{"compound": "Cd2 Co1 Ni1", "space_group": "P4/mmm, no. 123", "method": "DFT-PBEsol", "atomic volume [Å3/atom]": 14.2}
{"compound": "Au1 Br4 Cs5", "space_group": "I4/mmm, no. 139", "method": "DFT-PBEsol", "atomic volume [Å3/atom]": 46.3}
{"compound": "BiO2", "space_group": "C2/c", "system": "+3% uniaxial strain along [001]", "experiment": "unstrained BiO2 (C2/c): volume 13.98 Å³/atom (diffraction)", "method": "DFT-PBEsol", "atomic volume [Å3/atom]": 14.5}
{"compound": "As2S5", "space_group": "Fdd2", "method": "DFT (r2SCAN)", "atomic volume [Å3/atom]": 30.2}
{"compound": "NiB", "space_group": "Cmcm", "system": "-3% uniaxial strain along [010]", "experiment": "unstrained NiB (Cmcm): volume 8.02 Å³/atom (diffraction)", "method": "AM05", "atomic volume [Å3/atom]": 7.7}
{"compound": "ScGa2", "space_group": "P6/mmm", "experiment": "ScGa2 (Imma): volume 18.06 Å³/atom (diffraction)", "method": "DFT (LDA)", "atomic volume [Å3/atom]": 16.4}
{"compound": "Ti2SnN", "space_group": "R-3m", "method": "hybrid DFT (HSE06)", "atomic volume [Å3/atom]": 14.5}
{"compound": "ZnO", "space_group": "F-43m", "experiment": "ZnO (P63mc): volume 11.90 Å³/atom (293 K, diffraction)", "method": "PET-OMat-S (machine-learned potential)", "atomic volume [Å3/atom]": 12.4}
{"compound": "alpha-B", "space_group": "R-3m, no. 166", "experiment": "volume 7.32 Å³/atom (diffraction)", "method": "DFT (LDA)", "atomic volume [Å3/atom]": 7.0}
{"compound": "MgGa5", "space_group": "P-62m", "method": "OFR2", "atomic volume [Å3/atom]": 18.0}
{"compound": "C3 Mo2 Si3 W4", "space_group": "P3m1, no. 156", "method": "TM", "atomic volume [Å3/atom]": 12.4}
{"compound": "Al1 Ge1 Y1", "space_group": "P-62m, no. 189", "experiment": "Al1 Ge1 Y1 (Cmcm): volume 20.31 Å³/atom (diffraction)", "method": "PET-OMat-S (machine-learned potential)", "atomic volume [Å3/atom]": 20.6}
{"compound": "Ga1 Ir3 Y2", "space_group": "R-3m, no. 166", "method": "PET-OMat-S (machine-learned potential)", "atomic volume [Å3/atom]": 18.1}
{"compound": "InSnSe3", "space_group": "P-31m", "method": "rVV10", "atomic volume [Å3/atom]": 28.9}
{"compound": "Ag1 Ca1 In2", "space_group": "Cmcm, no. 63", "method": "DFT-PBEsol", "atomic volume [Å3/atom]": 23.4}
{"compound": "Sr2SiF8", "space_group": "C2/m", "system": "+1% uniaxial strain along [001]", "method": "DFT (LDA)", "atomic volume [Å3/atom]": 13.4}
{"compound": "Ge1 Si5", "space_group": "P2/m, no. 10", "method": "DFT (r2SCAN)", "atomic volume [Å3/atom]": 20.5}
{"compound": "Ag1 Zn2 Zr1", "space_group": "Fm-3m, no. 225", "method": "PET-OMat-S (machine-learned potential)", "atomic volume [Å3/atom]": 17.0}
{"compound": "HfZr5Al3N3", "space_group": "Cm", "method": "PET-OMat-S (machine-learned potential)", "atomic volume [Å3/atom]": 16.4}
{"compound": "Cs2PbCl2At2", "space_group": "I4/mmm", "system": "at 1.5 GPa", "method": "PET-MAD-S 1.6 (machine-learned potential)", "atomic volume [Å3/atom]": 41.9}
{"compound": "Al1 Cu1", "space_group": "Pm-3m, no. 221", "experiment": "Al1 Cu1 (C2/m): volume 14.03 Å³/atom (diffraction)", "method": "DFT-PBEsol", "atomic volume [Å3/atom]": 12.9}
{"compound": "ordered Ta0.5Nb0.5P", "space_group": "Pmm2, no. 25", "method": "hybrid DFT (HSE06)", "atomic volume [Å3/atom]": 15.6}
{"compound": "SnPbGe3Si3", "space_group": "Pm", "method": "PET-OMAD-S (machine-learned potential)", "atomic volume [Å3/atom]": 24.7}
{"compound": "Cu3 Sb1 Se4", "space_group": "I-42m, no. 121", "experiment": "volume 22.59 Å³/atom (diffraction)", "method": "DFT-PBEsol", "atomic volume [Å3/atom]": 22.1}
{"compound": "Ag1 La1 Mg1 Si2", "space_group": "F222, no. 22", "method": "hybrid DFT (HSE06)", "atomic volume [Å3/atom]": 20.4}
{"compound": "Cs2 Mg1 Pb1 Se4", "space_group": "I-42m, no. 121", "method": "optB86b-vdW", "atomic volume [Å3/atom]": 33.0}
{"compound": "C4 V3 W1", "space_group": "Pmm2, no. 25", "method": "TM", "atomic volume [Å3/atom]": 9.5}
{"compound": "As1 Ga3 S2", "space_group": "Immm, no. 71", "method": "DFT (r2SCAN)", "atomic volume [Å3/atom]": 18.1}
{"compound": "As2 Be1 Cs4", "space_group": "R-3m, no. 166", "method": "DFT-PBEsol", "atomic volume [Å3/atom]": 41.2}
{"compound": "AlTe", "space_group": "Fm-3m", "method": "DFT-PBEsol", "atomic volume [Å3/atom]": 24.2}
{"compound": "K1 Li1 Na1 Te4 V1", "space_group": "I-4, no. 82", "method": "DFT (LDA)", "atomic volume [Å3/atom]": 31.1}
{"compound": "alpha-cristobalite GeO2", "space_group": "P41212", "system": "-0.5% biaxial strain in the (100) plane", "experiment": "unstrained GeO2 (P42/mnm): volume 9.20 Å³/atom (diffraction)", "method": "DFT (r2SCAN)", "atomic volume [Å3/atom]": 14.6}